crystal & symmetry & system & method & remark & result & experiment \\
\hline
TlInZnSiTe4 & I222 & - & HSE06 & - & heat of formation -0.32 eV atom⁻¹ & - \\
CdBe₂S₂Se & No. 44 & +1.6% axial strain along [100] at fixed cross-section & v2-sregTM & - & computed VBM–CBM gap 2.10 eV & - \\
Mg₂CdZnTe₄ & No. 25 & sheared by +1.12% between the [010] and [100] axes & r²SCAN & - & computed min. direct gap 2.017 eV & - \\
Mg₄ZnS₃Se₂ & No. 8 & - & MACE-MPA-0 (machine-learned potential) & - & compression modulus 54 GPa & - \\
SrSn₄ & No. 139 & - & r²SCAN+rVV10 & - & average volume per atom 31.0 Å^3/atom & SrSn4 (Cmcm): volume 28.32 Å³/atom (293 K, diffraction) \\
Ca₂AlTaO₆ & No. 225 & - & r²SCAN+rVV10 & - & electron band mass 0.78 m₀ & - \\
Ga2BP3 & I-4m2 & - & PBEsol & - & single-crystal elastic constant C13 70.05 GPa; single-crystal elastic constant C33 191.3 GPa; single-crystal elastic constant C44 81.81 GPa; Poisson's ratio (Hill) 0.234; empirically predicted hardness HV 10.30 GPa; longitudinal sound velocity vl (polycrystalline) 7.031 km/s & - \\
Pt₃Cu & No. 139 & - & SOGGA & - & D(E) averaged from about 0.2 eV below to about 0.2 eV above EF 1.213 states/eV per atom; direction-averaged ωp 4.940 eV; ωp (basal plane) 5.195 eV; c-axis Drude plasma frequency 4.388 eV; (ρλ)_avg over directions 7.609 10⁻¹⁶ Ω m²; in-plane ρλ product 6.920 10⁻¹⁶ Ω m² & - \\
SrAg₂Se₂ & No. 164 & - & vdW-DF2 & without LO-TO splitting & maximum zone-center phonon frequency (no LO-TO splitting) 143 cm^-1 & - \\
Cu₂CdSnSTe₃ & No. 8 & - & TM & doubtful: it includes the strain energy of another functional's geometry & heat of formation -0.17 eV atom⁻¹ & - \\
CaYNO & No. 123 & - & SCAN & - & heat of formation -2.62 eV atom⁻¹ & - \\
SrRu2S4O2 & C2 & - & MS1 & - & D(E) averaged from about 0.2 eV below to about 0.2 eV above EF 0.484 states/eV per atom & - \\
SrNiRuGe₂ & No. 22 & - & HSE06 & - & D(E) averaged from about 0.4 eV below to about 0.4 eV above EF 0.258 states/eV per atom & - \\
half-Heusler ScPtSb & - & - & PBEsol & - & computed VBM–CBM gap 0.67 eV & - \\
TaMo₄ & No. 87 & +1.2% (001) biaxial strain & HSE06 & - & average volume per atom 16.1 Å^3/atom & - \\
TaTiSi & I4/mmm & - & HSE06 & - & average volume per atom 15.5 Å^3/atom & - \\
RbSnInBr₅Cl & No. 1 & - & PBEsol & - & frequency of the highest optical mode at Γ in the computed cell 225.2 cm^-1 & - \\
V₆WPt & No. 139 & - & MACE-MPA-0 (machine-learned potential) & - & lowest Γ-point phonon frequency excluding acoustic modes (imaginary reported as negative) 120.8 cm^-1 & - \\
Rh₃P₃I₅Br & No. 157 & - & vdW-DF2 & - & average volume per atom 28.6 Å^3/atom & - \\
Be₂CdZn₂S₅ & No. 160 & +3% biaxial (112̄0) strain at constant perpendicular cell length & PBEsol & - & strain energy 18.47 meV/atom; average in-plane normal stress (+ tensile, − compressive) 5.095 GPa & - \\
Na₄Ni₅Pd & No. 8 & - & SOGGA & - & D(E) averaged from about 0.4 eV below to about 0.4 eV above EF 1.112 states/eV per atom; spin polarization near EF -42.98 %; largest single-site spin moment (m_max) 0.480 μB; excess enthalpy over a mechanical mixture of Immm Na₂Pd₃ and Immm Na₂Ni₃ -1.861 meV/atom & - \\
In₃Al₂AsSb₄ & No. 160 & - & PET-OMat-S (machine-learned potential) & - & average volume per atom 32.5 Å^3/atom & - \\
ZrS & P4/nmm & -0.8% biaxial strain in the (110) plane & PBEsol & - & D(E) averaged from about 0.2 eV below to about 0.2 eV above EF 0.648 states/eV per atom; strain energy 2.437 meV/atom; average in-plane normal stress (+ tensile, − compressive) -2.959 GPa & - \\
LaSc₃S₄ & No. 221 & -0.75% (001) biaxial strain & HSE12 & - & D(E) averaged from about 0.2 eV below to about 0.2 eV above EF 0.426 states/eV per atom; strain energy 1.881 meV/atom; average in-plane normal stress (+ tensile, − compressive) -2.058 GPa & - \\